DFT results

crystal; space group; case; functional; result; observed
orthorhombic Ti₂ZnSn; Pmmm; -; PBEsol; "lattice constant a 2.924 Å; lattice constant b 4.017 Å; lattice constant c 5.688 Å; density 6.954 g/cm³; mean distance to the nearest neighbour 2.758 Å; shortest distance between two atoms 2.682 Å"; -
Sc2InN3; Immm; -; PBE; "lattice constant a 3.250 Å; lattice constant b 4.583 Å; lattice constant c 9.675 Å"; -
GeSiN2O; Cm; -; PBEsol; "lattice constant a 5.637 Å; lattice constant b 9.111 Å; lattice constant c 4.994 Å; density 3.748 g/cm³; mean distance to the nearest neighbour 1.712 Å; β of the conventional cell 90.50 °"; -
rhombohedral LiNbO₃; R3c; magnesium atom occupying a lithium lattice site, site fraction 1/8; PBE; "lattice constant a 5.197 Å; lattice constant c 14.02 Å; mean distance from the doped site to its 6 nearest neighbours 2.121 Å; change in volume per atom 0.559 %"; -
monoclinic FePtNi; Cm; -; PBE; "lattice constant a 13.49 Å; lattice constant b 2.687 Å; lattice constant c 4.534 Å"; -
TiTaN2; P-3m1; -; PBE; "lattice constant a 2.935 Å; lattice constant c 5.594 Å; density 10.22 g/cm³; mean distance to the nearest neighbour 2.183 Å; shortest distance between two atoms 2.168 Å"; -
rhombohedral Hf₄N₃; R3m; zirconium atom occupying a hafnium lattice site (site 2 of 4), x_Zr = 25%; PBE; "lattice constant a 3.203 Å; mean distance from the doped site to its 3 nearest neighbours 2.260 Å; change in volume per atom 1.049 %"; -
1T-ZrTe₂; -; -; r2SCAN+D3(BJ); "lattice constant a 3.985 Å; lattice constant c 6.719 Å"; a = 3.95, c = 6.63 Å (octahedral coordination)
orthorhombic Ni₂AlSb; Pmn2₁; -; LDA; "lattice constant a 3.797 Å; lattice constant b 5.545 Å; lattice constant c 5.327 Å; density 7.880 g/cm³; mean distance to the nearest neighbour 2.432 Å; mean distance from Sb to its 15 nearest neighbours 2.952 Å"; -
orthorhombic Cs₂SnBr₂I₄; Imm2; -; PBEsol; "lattice constant a 8.093 Å; lattice constant b 11.35 Å; lattice constant c 8.010 Å; density 4.749 g/cm³; mean distance to the nearest neighbour 3.036 Å; shortest distance between two atoms 2.639 Å"; -
SiO₂; -; (100) thin film, thickness ≈ 10 Å; PBEsol; "lattice constant a 2.693 Å; lattice constant b 4.210 Å; mean distance to the nearest neighbour 1.745 Å; height between the outermost atoms 10.17 Å"; -
WC-type NbN; P-6m2; C substituting for N, 1 in 18; PBEsol; "lattice constant a 2.939 Å; lattice constant c 2.853 Å; mean distance from the doped site to its 6 nearest neighbours 2.216 Å; change in volume per atom 0.220 %"; -
cubic elpasolite Rb₂KVF₆; -; oxygen atom occupying a fluorine lattice site, x_O = 8.33%; PBEsol; "lattice constant a 8.773 Å; mean distance from the doped site to its nearest neighbour 1.644 Å; change in volume per atom -0.431 %"; -
orthorhombic TiTaNbC₃; Imm2; -; PBE; "lattice constant a 3.137 Å; lattice constant b 4.434 Å; lattice constant c 9.407 Å; density 9.080 g/cm³; mean distance to the nearest neighbour 2.202 Å; shortest distance between two atoms 2.195 Å"; -
Pt5S2Se8; P-3m1; Sb substituting for Se (site 2 of 4), 12.5% Sb; PBE+D3(BJ); "lattice constant a 3.747 Å; lattice constant c 24.06 Å; mean distance from the doped site to its 3 nearest neighbours 2.634 Å; change in volume per atom 1.589 %"; -
ilmenite-type ZnSnO3; R-3; Cu substituting for Zn, 25% Cu; PBE; "lattice constant a 5.375 Å; lattice constant c 14.26 Å; mean distance from the doped site to its 3 nearest neighbours 2.068 Å; change in volume per atom -0.324 %"; -
CsCl-type FeRh; -; -; PBE; lattice constant a 3.012 Å; a = 2.998 Å (cP2)
orthorhombic CaF₂; -; -; PBEsol; "lattice constant a 5.908 Å; lattice constant b 3.564 Å; lattice constant c 6.959 Å; density 3.538 g/cm³; mean distance to the nearest neighbour 2.303 Å; shortest distance between two atoms 2.287 Å"; "a = 6.018, b = 3.614, c = 7.023 Å (single crystal, single-crystal X-ray diffraction, on the paper's own axes); CaF2 (cubic, Fm-3m): density 3.18 g/cm³ (293 K)"
C3GeSi6; Cm; Al substituting for C (site 1 of 3), 1 in 9; PBEsol; "lattice constant a 5.893 Å; lattice constant b 3.405 Å; lattice constant c 14.75 Å; mean distance from the doped site to its 4 nearest neighbours 2.332 Å; change in volume per atom 6.881 %"; -
trigonal AuPdSn₂; P-3m1; -; PBE; "lattice constant a 4.229 Å; lattice constant c 5.702 Å"; -
trigonal Cu₂SSe; P3m1; antimony atom occupying a selenium lattice site (site 3 of 3), x_Sb = 11.1%; PBE; "lattice constant a 3.869 Å; lattice constant c 17.32 Å; mean distance from the doped site to its 5 nearest neighbours 2.552 Å; change in volume per atom 0.315 %"; -
cubic KCd₁₃; Fm-3c; magnesium atom occupying a cadmium lattice site (12-fold site), site fraction 1/26; PBEsol; "lattice constant a 13.63 Å; mean distance from the doped site to its 12 nearest neighbours 2.944 Å; change in volume per atom -0.402 %"; -
monoclinic VSeO₄; P2₁/c; -; PBEsol; "lattice constant a 3.935 Å; lattice constant b 9.816 Å; lattice constant c 7.967 Å; β of the conventional cell 99.59 °"; a = 4.017, b = 9.788, c = 8.001 Å (on the paper's own axes)
W2Mo3C5; P-6m2; -; PBE; "lattice constant a 2.917 Å; lattice constant c 14.16 Å"; -